Simulation summary

[r2SCAN] KRbMg3GeP4 in P2, #3, -2.4% uniaxial strain along [001]: mean atomic volume = 25 Å³ per atom
[PBEsol] Ga2AlPTe3 in Cm: mean atomic volume = 27 Å³ per atom
[HSE03] Nb4Rh4Sn3Sb in P-43m, #215, -1% biaxial strain in the (111) plane: mean atomic volume = 19 Å³ per atom
[PBEsol] FrRuF6 in R-3, #148: mean atomic volume = 19 Å³ per atom
[r2SCAN] Y2Ru2GeSi in P4mm, #99, at 4 GPa: mean atomic volume = 19 Å³ per atom
[PBEsol] LuSeF in P4/nmm, #129: mean atomic volume = 16 Å³ per atom
[HSE06] BeZnSeTe in R3m, #160: mean atomic volume = 23 Å³ per atom
[PBEsol] BeZn3S2Se2 in Cmm2, #35, -1% biaxial strain in the (001) plane: mean atomic volume = 19 Å³ per atom
[rev-vdW-DF2] Sn2Ge2SSe3 in Pm, #6, +2% biaxial strain in the (001) plane: mean atomic volume = 27 Å³ per atom
[r2SCAN] TiNbNi2Zn2 in P-3m1, #164, +2% uniaxial strain along [1-100]: mean atomic volume = 13 Å³ per atom
[r2SCAN] SrPt2Al in R-3m, #166: mean atomic volume = 22 Å³ per atom
[PET-OMat-S (machine-learned potential)] Hg2Zn3S5 in R3m: mean atomic volume = 23 Å³ per atom
[GFN1-xTB (tight binding)] SnSi3 in R3m, +0.8% biaxial strain in the (0001) plane: mean atomic volume = 24 Å³ per atom
[PBEsol] Ga4AlP2As3 in R3m, -3% biaxial strain in the (0001) plane: mean atomic volume = 21 Å³ per atom
[r2SCAN] Ce2N2Se in P-3m1, #164: mean atomic volume = 19 Å³ per atom
[HSE06] Y2Ni2In in Immm, #71: mean atomic volume = 20 Å³ per atom
[PBEsol] BaMnCoP2 in I-4m2: mean atomic volume = 17 Å³ per atom
[r2SCAN] ScGa4AlP6 in P3m1: mean atomic volume = 21 Å³ per atom
[revTPSS] Al2NP in R3m: mean atomic volume = 15 Å³ per atom
[PBEsol] Ga2NAs in P3m1, +0.5% biaxial strain in the (0001) plane: mean atomic volume = 17 Å³ per atom
[PBEsol] Sr2CrNbO6 in C2/m, #12 (remark: not the ground state): mean atomic volume = 12 Å³ per atom
[r2SCAN] Cd5OTe4 in I-4m2, #119: mean atomic volume = 30 Å³ per atom
[r2SCAN] BaSr4Ca in P4/mmm, #123: mean atomic volume = 55 Å³ per atom
[PBEsol] L12 ZrPt3, -0.75% biaxial strain in the (001) plane: mean atomic volume = 16 Å³ per atom; vs expt.: unstrained ZrPt3 (Pm-3m): volume = 15.88 Å³/atom (diffraction)